Simulation summary

Crystal; Space group; Case; Theory; Remark; Result; lab value
monoclinic Mg5HgSTe5; Cm, #8; -; PBE0@PBE; -; calculated E_gap 2.97 eV; -
cubic GeZrO3; Pm-3m, #221; under an applied pressure of 6 GPa; rSCAN; -; calculated E_gap 1.77 eV; -
half-Heusler MnCoSb; -; -; PBEsol; -; "Fermi velocity averaged over the Fermi surface 2.424 10⁵ m/s; largest on-site spin moment 3.203 μ_B"; -
hexagonal TaReTe4; P-6m2, #187; -; optB88-vdW; -; calculated E_gap 0.00 eV; -
NbN; Fm-3m; -; SevenNet-l3i5 (machine-learned potential); without LO-TO splitting; highest optical phonon frequency at Γ 372 cm⁻¹; -
monoclinic TaSi4C5; Cm, #8; -; GFN1-xTB (tight binding); -; V/N 11.8 Å³/atom; -
hexagonal PrAuSn; P63/mmc, #194; -; PBE; -; "near-Fermi-level density of states (DOS, window half-width ≈ 0.2 eV) 1.938 states/eV per atom; spin polarization near the Fermi level 81.06 %; largest on-site spin moment 2.068 μ_B"; -
tetragonal CoPd3; P4/mmm, #123; -; rSCAN; -; magnetic moment per atom 0.77 μ_B/atom; CoPd3 (phase not stated): saturation moment per atom 0.84 μB
trigonal Pb2MgS2Se; P-3m1, #164; +2% isotropic strain within the (0001) plane; rev-vdW-DF2; -; V/N 25.6 Å³/atom; -
hexagonal LuFe6Ge3Si3; P-6m2, #187; +0.8% [0001] uniaxial strain; vdW-DF-C09; -; "near-Fermi-level density of states (DOS, window half-width ≈ 0.4 eV) 0.813 states/eV per atom; spin polarization near the Fermi level -43.71 %; largest on-site spin moment 1.212 μ_B"; -
rhombohedral Li2NbBiO6; R3, #146; -2% isotropic strain within the (0001) plane; SevenNet-0 (machine-learned potential); -; "E(ε) − E(0) 6.340 meV per atom; average in-plane stress (tensile positive) -4.109 GPa"; -
CsCl-type YZn; -; -; PBE; -; K0 59 GPa; bulk modulus 62 GPa
B20 RuSi; -; -; PBE; -; "Hill-averaged Poisson ratio 0.292; aggregate compressional wave velocity VP 6.481 km/s; speed of sound (shear waves, polycrystal) 3.512 km/s; Debye temperature ΘD from the average sound velocity 492.3 K"; -
2H ε-GaSe; -; -; PBE+D3; -; V/N 25.2 Å³/atom; volume 24.14 Å³/atom (diffraction)
A-La2O3; -; -; MACE-MPA-0 (machine-learned potential); -; K0 106 GPa; bulk modulus 102 GPa (powder, high-pressure X-ray diffraction)
GeBi2Te4; -; two-dimensional structure; LAK; doubtful; EA 4.14 eV; -